Crystal & Symmetry & Case & Method & Remark & Calculated E_gap [eV] & lab value \\
\hline
Ba₂FeH₆ & Fm3̄m, cubic & - & PBEsol+DMFT & - & 1.02 & - \\
NaAgTe & Cmme & - & DD-RSH-CAM & - & 2.72 & - \\
NiF3 & R-3c & on the lattice of PdF3 & HSE06 hybrid DFT & doubtful: it relaxed to a cell whose proportions differ from the given one's by over 8% & 0.00 & - \\
GaAl3N4 & P-4m2 & - & optB88-vdW & - & 3.42 & Al0.75Ga0.25N (alloy, wurtzite, P63mc): band gap 5.25 eV (film, 300 K, deep-UV photoluminescence) \\
BaLaSn₂O₆ & Fm3̄m, cubic & lattice parameters set to BaLaAl₂O₆ values & LDA (VWN) & - & 0.00 & - \\
Ca2ZnSn & P4/mmm & - & HSE06 hybrid DFT & - & 0.00 & - \\
Lu3Zr2N4 & P-3m1 & on the lattice of Y3Zr2N4 & HSE06 hybrid DFT & - & 0.00 & - \\
tungsten telluride & R3m, rhombohedral & - & LDA (VWN) & - & 0.93 & WTe2 (Pmn21): band gap 0.07 eV (nanostructure, 1 layer, micro-focus laser ARPES at 30-40 K) \\
BaMgSF2 & P4mm & - & HSE06 hybrid DFT & - & 4.48 & - \\
Ta₃Au₂ & I4/mmm, tetragonal & - & optB86b-vdW & - & 0.00 & - \\
PbSi₇ & P3m1, trigonal & - & r2SCAN+SOC & - & 0.00 & - \\
Ba2SrAg & P4/mmm & - & r2SCAN meta-GGA & - & 0.00 & - \\
β-MoNi₄ & - & (001) in-plane biaxial strain of +3%, no out-of-plane cell relaxation & HISS & - & 0.00 & unstrained MoNi4 (I4/m): band gap 0 eV (metallic, no gap) \\
Cd2HgSe2Te & Cm & - & DFT-LDA & - & 0.00 & - \\
Sn2OFBr & Cmme & +1.8% shear strain between [010] and [001] & DSH & - & 2.94 & - \\
SrNiGe3 & Fmm2 & - & PBEsol+DMFT & - & 0.00 & - \\
ordered InGa₀.₅Al₀.₅O₃ & P6̄m2, hexagonal & +1.6% (0001) biaxial strain & PBEsol+D3(BJ) & - & 1.61 & - \\
ZrPb₂S₅Se & P3m1, trigonal & - & vdW-DF3-opt2 & doubtful: the gap is so narrow that the bands may be crossed or inverted & 0.08 & - \\
Ti₃RePt₂ & P4/mmm, tetragonal & - & GGA-PBEsol & - & 0.00 & - \\
MgGeN2 & I-42d & -3.6% biaxial strain in the (110) plane & DFT-LDA & - & 2.99 & MgGeN2 (Pna21): band gap 4.28 eV (film, optical transmittance) \\
Cd₃Sn₃Se₅Te & P3m1, trigonal & - & GW (G0W0@HSE06) & - & 1.23 & - \\
ordered CsAcSe₀.₅S₁.₅ & Pm, monoclinic & - & GGA-PBEsol & - & 2.38 & - \\
ceria (cerium(IV) oxide) & - & (110) in-plane biaxial strain of -4.5%, no out-of-plane cell relaxation & HSE06 hybrid DFT & - & 3.83 & unstrained CeO2 (Fm-3m): band gap 3.2 eV (approximate value) \\
NaTlS & P3m1, trigonal & - & HSE06 hybrid DFT & - & 2.14 & - \\
ZnGa3 & P-6m2 & on the lattice of ZnAl3 & HSE06 hybrid DFT & - & 0.00 & - \\
ordered Mg₀.₇₅Cd₀.₂₅S & P4̄3m, cubic & - & DFT-LDA & - & 2.45 & - \\
BaSrAgBi & F4̄3m, cubic & - & r2SCAN meta-GGA & - & 0.24 & - \\
SrSn₂SbAs & C2/m, monoclinic & - & vdW-DF-cx & - & 0.00 & - \\
InAl₃N₃As & R3m, rhombohedral & - & HSE06 hybrid DFT & - & 0.00 & - \\
copper(II) metasilicate & Pmma, orthorhombic & -1.5% [010] uniaxial strain & LC-ωPBE & not the ground state & 8.97 & unstrained CuSiO3 (dehydrated dioptase, R-3): band gap 3.52 eV (powder, 300 K, UV-VIS reflectance) \\
CoPt4Ni & P4/mmm & +0.75% uniaxial strain along [100] & HISS & - & 0.00 & - \\
Na₂GeBr₄ & Cmmm, orthorhombic & - & r2SCAN meta-GGA & - & 3.07 & - \\